Simulation summary

[PBE+D3(BJ)] CdHgPCl [Pmm2]: volume = 28.1 Å³/atom
[DFT-LDA] ScPd₃ [Pm-3m], on the lattice of LaPd3 (remark: doubtful): density of states within about 0.2 eV of the Fermi level = 0.645 states/eV per atom
[PET-OMat-S (machine-learned potential)] Si7C3Ge4 [R3m]: volume = 16.4 Å³/atom
[DFT (PBEsol)] In₃P₂Sb [C222₁]: energy of formation = -0.13 eV/atom
[DFT (PBE)] Ti₆CN₅ [P2/m], +3.38% shear strain between [010] and [100]: density of states within about 0.4 eV of the Fermi level = 0.381 states/eV per atom
[DFT (r2SCAN)] KLaZr₂O₆ [I-42m], +2.4% biaxial strain in the (001) plane, other dimensions held: calculated band gap = 3.94 eV
[PBE+U] SrScFe₂O₅ [Pmma]: volume = 12.8 Å³/atom
[DFT (PBEsol)] Hg₄MgSeTe₄ [R3m]: calculated band gap = 0.00 eV
[rev-vdW-DF2] HfSSe [P3m1] (remark: without LO-TO splitting): top optical phonon = 299 cm-1
[DFT-LDA] Sb₃O₇F [Cmmm] (remark: doubtful): density of states within about 0.4 eV of the Fermi level = 0.077 states/eV per atom
[DFT (PBEsol)] Mo₂SbS₂ [P2₁/m], -3% biaxial strain in the (001) plane: longest distance from S to its first shell of neighbours = 2.539 Å, strain normal to the (001) plane = 2.938 %
[PET-OMat-S (machine-learned potential)] LiAlS2 [R3m]: elastic constant C44 = 13.32 GPa
[optB86b-vdW] MnWCoNi [Fmmm], +1.5% biaxial strain in the (001) plane: density of states at the Fermi level = 1.288 states/eV per atom
[DFT (PBEsol)] TiCo [Pm-3m], +1.5% biaxial strain in the (001) plane, other dimensions held (remark: without LO-TO splitting): top optical phonon = 222 cm-1
[DFT (PBE)] MgZn₃Cd₂O₆ [Cm], +1% biaxial strain in the (100) plane: calculated band gap = 0.57 eV
[DFT (r2SCAN)] PdNiGeSi [Pm], +1.6% uniaxial strain along [100] (remark: doubtful: the k-mesh, or the interpolation on it, may be too coarse): energy relative to the unstrained cell = 1.217 meV/atom, uniaxial stress, positive in tension = 0.712 GPa
[bond-order (force field)] wurtzite cadmium(II) selenide [P6₃mc], -2.4% biaxial strain in the (0001) plane (remark: without LO-TO splitting): top optical phonon = 237 cm-1
[DFT (PBEsol)] Heusler MnCo2Si [Fm-3m]: density of states within about 0.2 eV of the Fermi level = 0.313 states/eV per atom, mean Fermi velocity = 4.995 10⁵ m/s, spin polarisation near the Fermi level = 98.18 %, largest spin moment on one atom = 2.853 μB; vs measured: ordered moment 3.6 μB (L21, for Mn)
[HSE06@PBE] CdSeMoO₆, free-standing 2D crystal, +1.5% biaxial strain in its plane: ionization energy = 9.64 eV
[DFT (PBE)] SnSb₇ [R3m]: bulk modulus = 32 GPa
[SevenNet-0 (machine-learned potential)] MoWSe₂Te₂ [P3m1] (remark: doubtful: it includes the strain energy of another functional's geometry): energy of formation = -0.43 eV/atom
[GLLB-SC] CdZn3Se4 [Cm], at 12 GPa: mean electron mass = 0.13 m_e
[DFT (r2SCAN)] Sc5In2N7 [C2/m], C2/m order with 33% unlike pairs: volume = 11.7 Å³/atom
[DFT (r2SCAN)] anatase (titanium(IV) oxide), +1.6% biaxial strain in the (100) plane: volume = 11.7 Å³/atom; vs measured: unstrained TiO2 (I41/amd): volume 12.01 Å³/atom (diffraction)
[DFT (PBEsol)] TiNb₃Cu₆Al₂ [P-3m1]: volume = 14.0 Å³/atom
[DFT (r2SCAN)] In₂Ga₃AlSb₆ [P3m1], +1% biaxial strain in the (0001) plane: volume = 31.5 Å³/atom
[SCAN] Li₂TaNbO₆ [C2], +1% biaxial strain in the (100) plane: calculated band gap = 4.17 eV
[PET-OMAD-S (machine-learned potential)] silicon(IV) oxide [Fddd], +0.5% biaxial strain in the (001) plane: energy relative to the unstrained cell = 0.270 meV/atom, mean in-plane stress, positive in tension = 0.622 GPa
[GFN1-xTB (tight binding)] ZrWSe₄ [P2/m] (remark: doubtful: it relaxed to a cell whose proportions differ from the given one's by over 8%): bulk modulus = 39 GPa
[PET-OMat-S (machine-learned potential)] Li₂GeMoO₆ [R-3] (remark: without LO-TO splitting): top optical phonon = 822 cm-1
[DFT (PBE)] Al₃GaSb₂As₂ [Pmm2]: hole mass (harmonic mean over directions) = 0.151 m_e
[PBE+D3(BJ)] TaWSe₄ [P-6m2]: volume = 20.5 Å³/atom